DFT results

ordered Cs2.5K0.5Bi (P-6m2) by HSE06 hybrid DFT -> calculated largest eigenvalue gap in the neighborhood of the Fermi level 0.228 eV, calculated energy of the lowest unoccupied state relative to the highest occupied state 0.228 eV
hexagonal LiO (P63/mmc), K substituting for Li (site 2 of 2), 1 in 16 by HSE06 hybrid DFT -> calculated largest eigenvalue gap in the neighborhood of the Fermi level 4.359 eV, calculated energy of the lowest unoccupied state relative to the highest occupied state 4.359 eV [measured: undoped LiO (P63/mmc): optical gap = 3.0 eV (powder, 295 K, UV/Vis diffuse reflectance)]
K2FeGeTe4 (I-42m) by HSE06 hybrid DFT -> calculated largest eigenvalue gap in the neighborhood of the Fermi level 0.378 eV, calculated energy of the lowest unoccupied state relative to the highest occupied state 0.378 eV, maximum site-projected spin moment 3.574 Bohr magnetons
Bi2Te3, Va_Bi^× (6-fold site) in a sheet, 30 atoms/cell by DFT (PBEsol) -> calculated largest eigenvalue gap in the neighborhood of the Fermi level 0.669 eV, calculated energy of the lowest unoccupied state relative to the highest occupied state 0.000 eV
MnCr2Se4 (P-1), Cr_Mn^×, 28 atoms/cell by HSE06 hybrid DFT -> calculated largest eigenvalue gap in the neighborhood of the Fermi level 0.594 eV, calculated energy of the lowest unoccupied state relative to the highest occupied state 0.594 eV, net μ_spin per cell 1 Bohr magnetons, maximum site-projected spin moment 4.395 Bohr magnetons
wolframite InNbO4, Pt_In, site fraction 1/8 by RS-DDH -> calculated largest eigenvalue gap in the neighborhood of the Fermi level 2.324 eV, calculated energy of the lowest unoccupied state relative to the highest occupied state 2.324 eV, net μ_spin per cell 1 Bohr magnetons, maximum site-projected spin moment 0.573 Bohr magnetons
CsLaPbF6 (P3) by DFT (PBEsol) -> calculated largest eigenvalue gap in the neighborhood of the Fermi level 5.133 eV, calculated energy of the lowest unoccupied state relative to the highest occupied state 5.133 eV
CsHgFCl2 (P2_1/m), S_F, site fraction 1/6 by vdW-DF-cx (remark: doubtful) -> calculated largest eigenvalue gap in the neighborhood of the Fermi level 1.407 eV
RbKPb2As2 (P3m1), neutral K vacancy, 24-atom cell by HSE06 hybrid DFT -> calculated largest eigenvalue gap in the neighborhood of the Fermi level 0.628 eV, calculated energy of the lowest unoccupied state relative to the highest occupied state 0.000 eV
Mg2Zn5S7 (R3m) by HSE06 hybrid DFT -> calculated largest eigenvalue gap in the neighborhood of the Fermi level 3.515 eV, calculated energy of the lowest unoccupied state relative to the highest occupied state 3.515 eV
ordered Hf0.8Zr0.2SSe (P3m1) by r2SCAN+rVV10 -> calculated largest eigenvalue gap in the neighborhood of the Fermi level 0.579 eV, calculated energy of the lowest unoccupied state relative to the highest occupied state 0.579 eV
orthorhombic AgAlO2, Cu_Ag, site fraction 1/8 by r2SCANh -> calculated largest eigenvalue gap in the neighborhood of the Fermi level 1.235 eV, calculated energy of the lowest unoccupied state relative to the highest occupied state 1.235 eV [measured: undoped AgAlO2 (Pna21): band gap = 2.83 eV]
Li2PbSnS2Se2 (C2), N_S, site fraction 1/8 by DFT (PBEsol) -> calculated largest eigenvalue gap in the neighborhood of the Fermi level 1.560 eV, calculated energy of the lowest unoccupied state relative to the highest occupied state 0.000 eV
MgZn7Se2Te6 (P1) by r2SCAN meta-GGA -> calculated largest eigenvalue gap in the neighborhood of the Fermi level 1.658 eV, calculated energy of the lowest unoccupied state relative to the highest occupied state 1.658 eV
LiScI4 (C2/m), Se_I (next to 1 Li and 2 Sc), site fraction 1/24 by TM -> calculated largest eigenvalue gap in the neighborhood of the Fermi level 1.544 eV, calculated energy of the lowest unoccupied state relative to the highest occupied state 0.000 eV
Ti3SiO8 (Pm), Si_Ti^× (site 1 of 3), 24 atoms/cell by DD-r2SCANH -> calculated largest eigenvalue gap in the neighborhood of the Fermi level 6.026 eV, calculated energy of the lowest unoccupied state relative to the highest occupied state 6.026 eV
scheelite-type ScVO4 (I4_1/a), Va_V^×, 24 atoms/cell by optB88-vdW (remark: doubtful) -> calculated largest eigenvalue gap in the neighborhood of the Fermi level 1.164 eV [measured: undoped ScVO4 (I41/amd): optical gap = 3.49 eV (77 K, lowest band of the luminescence excitation spectrum)]
Hf3Ge3N8 (C2), Si_Ge (site 1 of 2), site fraction 1/6 by WC -> calculated largest eigenvalue gap in the neighborhood of the Fermi level 1.747 eV, calculated energy of the lowest unoccupied state relative to the highest occupied state 1.747 eV
beta-MgMoO4 (C2/m), Ti_Mo (site 1 of 2), site fraction 1/4 by TASK -> calculated largest eigenvalue gap in the neighborhood of the Fermi level 3.195 eV, calculated energy of the lowest unoccupied state relative to the highest occupied state 1.119 eV [measured: MgMoO4 (C2/m): optical gap = 4.97 eV (the energy at which the edge's Urbach tails converge, from 100 to 500 K, by optical absorption, on a single crystal)]
CaCu2SiS4 (I-42m), Va_Ca^×, 32 atoms/cell by DD-r2SCANH (remark: doubtful: the run may have ended in a false, metastable or unconverged electronic or spin state) -> calculated largest eigenvalue gap in the neighborhood of the Fermi level 2.953 eV, calculated energy of the lowest unoccupied state relative to the highest occupied state 0.000 eV, net μ_spin per cell 0.250 Bohr magnetons, maximum site-projected spin moment 0.017 Bohr magnetons
γ-InSe (R3m), Li_In (site 1 of 2), 25% Li-doped by HSE06+D3(BJ) -> calculated largest eigenvalue gap in the neighborhood of the Fermi level 1.526 eV, calculated energy of the lowest unoccupied state relative to the highest occupied state 1.526 eV [measured: undoped InSe (γ, R3m): band gap = 1.26 eV (single crystal, 300 K, direct)]
BaMnWO6 (P312), Va_O^×, 27 atoms/cell by DD-RSH-CAM -> calculated largest eigenvalue gap in the neighborhood of the Fermi level 4.812 eV, calculated energy of the lowest unoccupied state relative to the highest occupied state 4.812 eV, net μ_spin per cell 11 Bohr magnetons, maximum site-projected spin moment 3.862 Bohr magnetons
TiVO3 (R-3) by vdW-DF-cx -> calculated largest eigenvalue gap in the neighborhood of the Fermi level 0.326 eV, calculated energy of the lowest unoccupied state relative to the highest occupied state 0.326 eV
Pb4SnSe4Te (Cm), Al_Pb (site 2 of 4), site fraction 1/12 by WC -> calculated largest eigenvalue gap in the neighborhood of the Fermi level 0.436 eV, calculated energy of the lowest unoccupied state relative to the highest occupied state 0.000 eV [measured: undoped Pb4SnSe4Te (alloy, Fm-3m): band gap = 0.14 eV (300 K, handbook value)]